Calculated properties

Compound & Space group & System & Method & Result & experiment \\
\hline
Sr$_3$GeO & Pnma & - & SG4 & calculated minimum vertical band gap 0.324 eV & - \\
Rb2LiRhF6 & Fm-3m & - & DFT (r2SCAN) & calculated minimum vertical band gap 2.460 eV & - \\
C$_3$H$_9$ClSi & P2$_1$/m & +1.8% shear strain between [001] and [010] & M08-SO & calculated minimum vertical band gap 9.113 eV & - \\
CrVO4-type GaPO$_4$ & - & - & MS1 & calculated minimum vertical band gap 4.100 eV & GaPO4 (P3121): band gap = 7.1 eV \\
BeZn2Se2Te & P3m1 & - & GLLB-SC & calculated minimum vertical band gap 1.304 eV & - \\
Al$_5$Ga$_2$P$_6$As & R3m & at 2 GPa & r2SCAN+rVV10 & calculated minimum vertical band gap 2.279 eV & - \\
ordered In$_{0.2}$Sc$_{0.8}$N & I4/m & +1.5% biaxial strain in the (001) plane, other dimensions held & DFT (PBEsol) & calculated minimum vertical band gap 1.508 eV & - \\
BaAg$_2$GeS$_3$Se & P2$_1$ & - & HSE12 & calculated minimum vertical band gap 1.912 eV & - \\
AgBC$_4$As$_4$ & P$\bar{4}$3m & - & DFT (r2SCAN) & calculated minimum vertical band gap 2.873 eV & - \\
Ba2In2O5 & Ima2 & +2% uniaxial strain along [010], other dimensions held & DSH & calculated minimum vertical band gap 3.063 eV & Ba2In2O5 (Ima2): optical gap = 2.94 eV (at an unstated temperature, by diffuse reflectance spectroscopy, on a polycrystal) \\
C6H6F8O6 & C2/c & at 4 GPa & mTASK & calculated minimum vertical band gap 6.126 eV & - \\
MgCd$_2$Hg$_2$Te$_5$ & Imm2 & +3% biaxial strain in the (001) plane & hybrid DFT (HSE06) & calculated minimum vertical band gap 0.873 eV; strain-induced change in total energy 7.456 meV atom⁻¹; average in-plane stress (σ$_{xx}$ + σ$_{yy}$)/2 (tensile > 0) 1.162 GPa & - \\
BeCu2I4 & I-42m & - & hybrid DFT (HSE06) & calculated minimum vertical band gap 3.644 eV; shear modulus (VRH average) 12.45 GPa; Hill-averaged Young's modulus 31.41 GPa; elastic stiffness c11 32.03 GPa; elastic stiffness c12 12.92 GPa; elastic stiffness c13 18.69 GPa & - \\
Ti2Pd2GaSb & Ama2 & at 2.5 GPa & r2SCAN0 & calculated minimum vertical band gap 1.648 eV & - \\
Al$_5$Ga$_3$P$_4$As$_4$ & Cm & - & CAM-B3LYP & calculated minimum vertical band gap 3.599 eV & - \\
C$_4$H$_4$TlI$_3$N$_2$ & P$\bar{1}$ & - & HSE06+D3(BJ) & calculated minimum vertical band gap 2.878 eV; hole eff. mass (directional harmonic avg.) 2.614 mₑ & - \\